DFT results

Within r2SCAN meta-GGA, Ti$_{4}$RuAu (space group P4/mmm) is found to have a ΔE$_{f}$ of -0.5 eV atom⁻¹.
Within DFT (PBEsol), OsSe4 (space group C2/m) is found to have a calculated band-gap energy of 0.0 eV.
Y$_{4}$CPb$_{2}$ (space group I4/mmm) was studied in DFT (PBEsol), where its G$_{Hill}$ equals 40.93 GPa, its isotropic Young's modulus in the Voigt–Reuss–Hill (VRH) scheme equals 102.5 GPa, its C$_{11}$ equals 156.3 GPa, its C$_{12}$ equals 23.10 GPa, its C$_{13}$ equals 28.67 GPa and its C$_{33}$ equals 147.9 GPa.
Experimentally, unstrained Ni (Fm-3m) has a band gap of 0 eV (a metal, no gap). Ni (space group Fm$\bar{3}$m) (uniaxial [111] strain of +0.75%) was studied in vdW-DF-cx, where its calculated band-gap energy equals 0.0 eV.
Within PET-OMat-S (machine-learned potential), BaPt4Ag (space group F-43m) (remark: without LO-TO splitting) is found to have a highest optical phonon frequency at Γ of 188 cm-1.
Within HSE06 hybrid DFT, Sr$_{4}$In$_{2}$Zn$_{6}$Sn$_{3}$Ge$_{5}$ (space group Fmm2) (same cell size and shape as Sr$_{4}$In$_{2}$Au$_{6}$Sn$_{3}$Ge$_{5}$) (remark: doubtful) is found to have a density of electronic states g(E) within roughly 0.4 eV on either side of the Fermi level of 0.262 states/eV per atom.
BaSr2Co3O6 (space group C2) was studied in HSE06 hybrid DFT, where its largest atomic spin magnetic moment equals 2.554 μ_B.
Cs$_{3}$RbOBr$_{2}$ (space group Immm) was studied in TPSS, where its calculated minimum vertical band gap equals 1.055 eV.